How well do first-principles methods describe CaCl2·2H2O (Pbcn)?

Density. Calculations give 1.93 g/cm³ with r2SCAN+rVV10. Measurements give 1.835 g/cm³ and 1.85 g/cm³ (298 K).

Volume. Calculations give 14.08 Å³/atom with r2SCAN+rVV10. In the lab it is 14.76 Å³/atom (diffraction).

Formation energy. Calculations give -1.665 eV/atom with r2SCAN+rVV10. Experiment gives -1403 kJ/mol for CaH4Cl2O2, or -1.616 eV per atom (formation enthalpy), -1402.9 kJ/mol for CaCl2(H2O)2, or -1.6156 eV/atom (formation enthalpy, single crystal, 298 K) and -335.5 kcal/mol for CaCl2(H2O)2, or -1.617 eV/atom (formation enthalpy, single crystal, 298 K).